Calculated properties

Formula, Symmetry, System, expt., Method, Volume [Å³ per atom]
Mn2Ni3Pt3, R-3m, -, -, DFT-PBE, 13.5
MgCs2GeS4, C2, -, -, DFT-PBE, 33.9
AsTeO4F, P4/n, -, -, r2SCAN+rVV10, 14.2
Zr2H3, Ia-3d, -, -, DFT-PBEsol, 10.1
Tc2TaZr, Fm-3m, -, -, DFT-r2SCAN, 16.7
AuLi2RbSi4, Pmmn, -, -, r2SCAN+rVV10, 22.3
rubidium copper trichloride (RbCuCl3), Pbcn, -, volume 25.63 Å³/atom (diffraction), r2SCAN+rVV10, 24.6
CaLi2Ge, Fm-3m, -, -, DFT-r2SCAN, 17.9
PbCo2Zr2, Cmmm, -, -, DFT-r2SCAN, 18.3
FeNd2RaO5, I4/mcm, -, -, DFT-r2SCAN, 15.2
InZr6Sc3, P21/m, -, -, DFT-r2SCAN, 23.4
Zn4Mn2As2Te3, I-4m2, -, -, r2SCAN+rVV10, 24.3
InBiCs2I6, Fm-3m, -, -, DFT-r2SCAN, 49.7
SrNaI3, P3m1, no spin, -, r2SCAN+rVV10, 41.9
CuFeBr4, P-42c, -, -, r2SCAN+U, 29.4
Bi4PdRh, P4/mmm, -, -, DFT-r2SCAN, 24.9
InRh5EuAs2, P4/mmm, -, -, DFT-PBE, 17.2
MnMoB2, I41md, -, -, DFT-r2SCAN, 9.6
VCuCs2S4, Fddd, -, -, r2SCAN+rVV10, 28.6
Sc2Sb, P4/nmm, -, "volume 23.09 Å³/atom (293 K, diffraction)", r2SCAN+rVV10, 23.0
PtIrNiFe2, Cm, -, -, DFT-r2SCAN, 13.1
RuPd2, P4/nmm, -, -, DFT-PBE, 14.8
BiSnMn2Ba, P4/nmm, -, -, DFT-r2SCAN, 28.4
Be2MnP2, P42/nmc, -, -, r2SCAN+rVV10, 15.1
AuAg2SI, P21, no spin, -, r2SCAN+rVV10, 25.0
InCuTl4Te4, I222, -, -, r2SCAN+rVV10, 33.5
FeBaON, I212121, -, -, r2SCAN+rVV10, 15.8
mercurous oxide (Hg2O), Pccn, -, -, r2SCAN+rVV10, 20.1
BaCs2Ge4, R3m, -, -, DFT-r2SCAN, 36.3
Zn14Ir3U2, R-3m, -, -, DFT-PBE, 16.2
Cs2ThCl6, P-3m1, -, volume 33.68 Å³/atom (diffraction), r2SCAN+rVV10, 32.7
magnesium dihydroxide (Mg(OH)2), Cm, -, Mg(OH)2 (P-3m1): volume 8.15 Å³/atom (diffraction), r2SCAN+rVV10, 7.8